α-quartz GeO2 [P3121] by hybrid DFT (HSE06) => volume 14 Å³/atom; vs experiment: volume 13.54 Å³/atom (298 K, diffraction)
monoclinic ThLi₂GeSe₄ [P2/m, No. 10] by DFT (r2SCAN) => volume 24 Å³/atom
trigonal SnCdSe [P3m1, No. 156] by HSEsol => volume 25 Å³/atom
orthorhombic vanadium monophosphide (VP) [Pnma, No. 62] by DFT (r2SCAN) => volume 13 Å³/atom; vs experiment: VP (P63/mmc): volume 13.62 Å³/atom (diffraction)
pyrite-type platinum dinitride, uniaxially strained by +1.5% along [001] by optB86b-vdW => volume 10 Å³/atom
CoAgSn2 [P-3m1] by hybrid DFT (HSE06) => volume 20 Å³/atom
Li3PSe4 [P-43m] by LAK => volume 31 Å³/atom
trigonal NaKCsP [P3̄m1, No. 164] by MACE-MPA-0 (machine-learned potential) => volume 36 Å³/atom
hexagonal Pt₃Mo [P6₃/mmc, No. 194] by DFT (r2SCAN) => volume 15 Å³/atom
As4Se3 [R-3m] by vdW-DF-cx => volume 23 Å³/atom
tetragonal Ir₂Mo₅Ti [P4̄m2, No. 115] by DFT (PBEsol) => volume 15 Å³/atom
monoclinic HfK₂F₄Br₂ [C2/m, No. 12] by DFT (r2SCAN) => volume 27 Å³/atom
A15 PtNb₃ by DFT (PBEsol) => volume 17 Å³/atom; vs experiment: volume 17.16 Å³/atom (diffraction)
orthorhombic MoWSiN [Pmm2, No. 25] by optB88-vdW => volume 13 Å³/atom
tetragonal ScCuGeS₄ [I4̄, No. 82] by PET-OMat-S (machine-learned potential) => volume 23 Å³/atom
monoclinic niobium diphosphide (NbP₂) [C2/m, No. 12], (001)-plane biaxial strain: +0.5% by AM05 => volume 16 Å³/atom
monoclinic Ir₃Ru₂NiSc₆ [C2/m, No. 12] by r2SCAN+SOC => volume 16 Å³/atom
Al4PAs3 [C2/m] by DFT (PBEsol) => volume 18 Å³/atom
tetragonal Mg₂BaGe₂ [I4/mmm, No. 139] by DFT (r2SCAN) => volume 25 Å³/atom; vs experiment: volume 24.71 Å³/atom (diffraction)
monoclinic PbSnGe₃Si₃ [Pm, No. 6], (001)-plane biaxial strain: +0.8% by DFT (PBEsol) => volume 25 Å³/atom
tetragonal SnZr₂Mg [I4/mmm, No. 139] by DFT (r2SCAN) => volume 22 Å³/atom
cubic indium monophosphide [F4̄3m, No. 216], uniaxially strained by +2.4% along [110] by DFT (r2SCAN) => volume 26 Å³/atom; vs experiment: unstrained InP (F-43m): volume 25.27 Å³/atom (diffraction)
cubic MoGe [Pm3̄m, No. 221] by DFT (PBEsol) => volume 15 Å³/atom
tetragonal Zr₂La₂O₅Te₂ [I4/mmm, No. 139], P = 6 GPa by DFT (r2SCAN) => volume 19 Å³/atom